With PBEsol, we obtain for Fe₂Ge₂Y (No. 139) a maximum local magnetic moment of 1.17 Bohr magnetons, a μ_0M_s of 0.00 T, an absolute spin polarisation at the Fermi level of 0.00 % and an E(lowest non-FM order) − E(FM) of -16 meV per magnetic atom.

With r2SCAN, we obtain for CuNi₂Pd₃ (No. 99) a compression modulus of 188 GPa.

Calculations on Al₂N₃Sc (No. 156) with r2SCAN yield a mass per unit volume of 3.62 g/cm³, a decomposition energy ΔE_d (compound minus competing phases) of 44 meV atom⁻¹, a cohesive energy of 6.03 eV atom⁻¹ and an electronic density of states at the Fermi level N(E_F) of 0.06 per eV per atom.

Calculations on La₁₃O₄₂OsTi₁₀ (No. 146) with r2SCAN+U yield a maximum local magnetic moment of 1.25 Bohr magnetons, a μ_0M_s of 0.00 T and an E(lowest non-FM order) − E(FM) of -57 meV per magnetic atom.

Experiment gives Cu2Se (P21/c) a formation enthalpy of -65.7 kJ/mol, or -0.227 eV/atom (powder, 298.15 K, EMF). Calculations on Cu2Se (P4212) with r2SCAN+rVV10 yield a formation energy of -0.09 eV atom⁻¹.

With r2SCAN+rVV10, we obtain for Cu₂HfMnS₄ (No. 166) a formation energy of -0.92 eV atom⁻¹.

Calculations on the CoCrErSi₂ (102) surface (No. 129) with r2SCAN yield a workfunction of 3.77 eV.

With r2SCAN+rVV10, we obtain for Mg₂O₄Sn (No. 139) a cell volume per atom of 10.9 Å3/atom.